Task: estimate the PET-MAD-S 1.6 (machine-learned potential) result for Ga₆P₃As₂Sb [Pmm2].
Answer: mean atomic volume 22.4 Å³/atom

Task: estimate the DFT (LDA) result for GeSnO₄ [Cmmm].
Answer: mean atomic volume 10.5 Å³/atom

Task: estimate the PET-OMat-S (machine-learned potential) result for Hf2N2Se [P63/mmc].
Answer: mean atomic volume 15.1 Å³/atom

Q: What does DFT-PBEsol give for KHClI [Pm] (under an applied pressure of 8 GPa)?
A: The mean atomic volume is 21.7 Å³/atom.

Task: estimate the HSE12s+SOC result for Mo₂Ag₂Cu intermetallic [I4mm] (under an applied pressure of 8 GPa).
Answer: mean atomic volume 14.6 Å³/atom

Task: estimate the DFT (r2SCAN) result for Cs₂InCl₅ (cesium indium chloride) [I4mm].
Answer: mean atomic volume 36.6 Å³/atom

Q: What does GFN1-xTB (tight binding) give for Ga₅P₄As [R3m]?
A: The mean atomic volume is 22.8 Å³/atom.

Measurements on AuCu (P4/mmm) find a volume of 14.39 Å³/atom (diffraction).
Task: estimate the rSCAN result for AuCu intermetallic [Pm-3m].
Answer: mean atomic volume 14.7 Å³/atom